First-principles data

Task: estimate the AM05 result for AlB2-type manganese diboride.
Answer: longitudinal speed of sound 9.42 km/s, transverse speed of sound 5.66 km/s and Debye temperature 949 K
In the lab, MnB2 (P6/mmm) shows a Debye temperature of 632 K (calorimetric, low-temperature specific heat).

Q: What does r2SCAN+D4 give for europium oxysulfate (Eu2O2(SO4)) (space group C2/c, no. 15)?
A: The longitudinal speed of sound is 5.38 km/s, the transverse speed of sound is 2.76 km/s and the Debye temperature is 396 K.
When Eu2O2(SO4) (C2/c) is measured, the Debye temperature is 360 K (powder, calorimetric, common value for Y, La, Eu compounds, ±50 K).

Q: What does r2SCAN give for rocksalt titanium nitride?
A: The longitudinal speed of sound is 10.2 km/s, the transverse speed of sound is 6.11 km/s and the Debye temperature is 949 K.
As measured, it has a longitudinal speed of sound of 9.4 km/s (Brillouin scattering), a transverse speed of sound of 5.72 km/s (Brillouin scattering) and a Debye temperature of 636 K (B1, calorimetric, computed per mole of metal atoms only, low-temperature specific heat).

Q: What does vdW-DF3-opt2 give for C15 Bi2Cs?
A: The longitudinal speed of sound is 2.41 km/s, the transverse speed of sound is 1.21 km/s and the Debye temperature is 120 K.
Experimentally, it has a Debye temperature of 123 K (single crystal, calorimetric, low-temperature specific heat).

Task: estimate the rVV10 result for 211 MAX phase chromium aluminum carbide.
Answer: longitudinal speed of sound 8.12 km/s, transverse speed of sound 4.96 km/s and Debye temperature 727 K
In the lab, Cr2AlC (P63/mmc) shows a longitudinal speed of sound of 7550 m/s, or 7.55 km/s (211 MAX phase), a transverse speed of sound of 4770 m/s (211 MAX phase) and a Debye temperature of 644 K (211 MAX phase, from elastic constants).

Task: estimate the revPBE result for AsCNb2 MAX phase.
Answer: longitudinal speed of sound 6.78 km/s, transverse speed of sound 3.90 km/s and Debye temperature 524 K
When it is measured, the Debye temperature is 520 K (211 MAX phase, calorimetric).

Q: What does r2SCAN give for Ca3LiO6Os (space group R-3c, no. 167)?
A: The longitudinal speed of sound is 6.13 km/s.

Task: estimate the rVV10 result for hcp cobalt.
Answer: longitudinal speed of sound 6.32 km/s, transverse speed of sound 3.42 km/s and Debye temperature 509 K
As measured, it has a longitudinal speed of sound of 5.73 km/s (298 K), a transverse speed of sound of 3.1 km/s (293 K) and a Debye temperature of 440 K (calorimetric, fit at T near theta/2).

Q: What does MS2 give for InLi (space group Fd-3m, no. 227)?
A: The longitudinal speed of sound is 3.33 km/s, the transverse speed of sound is 1.62 km/s and the Debye temperature is 184 K.

Task: estimate the PBE result for hcp rhenium (space group P6_3/mmc, no. 194).
Answer: longitudinal speed of sound 5.38 km/s, transverse speed of sound 2.90 km/s and Debye temperature 391 K
Experimentally, Re (P63/mmc) has a longitudinal speed of sound of 5.3 km/s (polycrystal), a transverse speed of sound of 2.89 km/s (polycrystal) and a Debye temperature of 415 K (calorimetric, low-temperature specific heat).

Task: estimate the OFR2 result for magnesium silicide (Mg2Si) (space group Fm-3m, no. 225).
Answer: longitudinal speed of sound 7.85 km/s, transverse speed of sound 4.94 km/s and Debye temperature 588 K
In the lab, Mg2Si (Fm-3m) shows a Debye temperature of 450 K (300 K).

Task: estimate the r2SCAN+rVV10 result for face-centered cubic rhodium.
Answer: longitudinal speed of sound 6.43 km/s, transverse speed of sound 3.67 km/s and Debye temperature 506 K
When it is measured, the longitudinal speed of sound is 6 km/s (polycrystal), the transverse speed of sound is 3.47 km/s and the Debye temperature is 480 K (compiled low-temperature limit).

Q: What does vdW-DF3-opt2 give for fcc cesium?
A: The longitudinal speed of sound is 1.26 km/s, the transverse speed of sound is 0.609 km/s and the Debye temperature is 41.1 K.
Measurements on Cs (Im-3m) find a longitudinal speed of sound of 1090 m/s, or 1.09 km/s (295 K), a transverse speed of sound of 590 m/s (295 K) and a Debye temperature of 39 K (0 K, calorimetric, low-temperature limit).

Task: estimate the BLYP result for trirutile-type nickel tantalate.
Answer: longitudinal speed of sound 5.91 km/s, transverse speed of sound 3.22 km/s and Debye temperature 460 K

Q: What does revPBE+D3 give for sodium (Na) (space group Im-3m, no. 229)?
A: The longitudinal speed of sound is 3.44 km/s, the transverse speed of sound is 1.75 km/s and the Debye temperature is 168 K.
Experiment gives it a longitudinal speed of sound of 3.181 km/s (cubic, 0 K), a transverse speed of sound of 1.7 km/s (293 K) and a Debye temperature of 157 K (single crystal, crystalline state).

Q: What does PBE+D3 give for chalcopyrite zinc germanium arsenide?
A: The longitudinal speed of sound is 4.74 km/s, the transverse speed of sound is 2.72 km/s and the Debye temperature is 316 K.
Measurements on it find a transverse speed of sound of 2.73 km/s and a Debye temperature of 263 K (from elastic constants).

Q: What does BEEF-vdW give for alpha-Ti (space group P63/mmc)?
A: The longitudinal speed of sound is 6.23 km/s, the transverse speed of sound is 3.23 km/s and the Debye temperature is 416 K.
In experiments on it, the longitudinal speed of sound is 6130 m/s, or 6.13 km/s (293 K), the transverse speed of sound is 3125 m/s, or 3.125 km/s (298 K) and the Debye temperature is 420 K (α, calorimetric).

Task: estimate the PBEsol result for skutterudite EuRu4Sb12.
Answer: longitudinal speed of sound 4.48 km/s, transverse speed of sound 2.39 km/s and Debye temperature 276 K
Experimentally, it has a Debye temperature of 262 K (filled skutterudite, single crystal, calorimetric, fitted together with an Einstein mode).

Q: What does r2SCAN+D4 give for Al (space group Fm-3m)?
A: The longitudinal speed of sound is 7.46 km/s, the transverse speed of sound is 4.03 km/s and the Debye temperature is 534 K.
As measured, Al (Fm-3m) has a longitudinal speed of sound of 6.32 km/s (at 5 MHz), a transverse speed of sound of 3040 m/s (298 K, rolled) and a Debye temperature of 426 K (calorimetric).

Task: estimate the r2SCAN result for α-tungsten.
Answer: longitudinal speed of sound 5.31 km/s and Debye temperature 385 K
As measured, it has a longitudinal speed of sound of 5410 m/s (polycrystal, drawn) and a Debye temperature of 383 K (calorimetric, limit T to 0 K).

Task: estimate the PBEsol result for Ni12P7Yb2 (space group P-6, no. 174).
Answer: longitudinal speed of sound 5.81 km/s, transverse speed of sound 2.92 km/s and Debye temperature 427 K

Q: What does SCAN give for chalcopyrite silver gallium sulfide?
A: The longitudinal speed of sound is 4.53 km/s, the transverse speed of sound is 2.07 km/s and the Debye temperature is 247 K.
Experimentally, it has a Debye temperature of 255 K (single crystal).

Q: What does r2SCAN give for AlB2-type magnesium diboride?
A: The longitudinal speed of sound is 11.0 km/s, the transverse speed of sound is 6.92 km/s and the Debye temperature is 1041 K.
In the lab, MgB2 (P6/mmm) shows a Debye temperature of 1050 K (fitted between 20 and 50 K, from the heat capacity's T³ term, on a powder).

Task: estimate the r2SCAN result for B2CeCo3 (space group P6/mmm, no. 191).
Answer: longitudinal speed of sound 6.58 km/s, transverse speed of sound 3.83 km/s and Debye temperature 568 K
Experimentally, it has a Debye temperature of 505 K (calorimetric, T^3 term of low-temperature specific heat).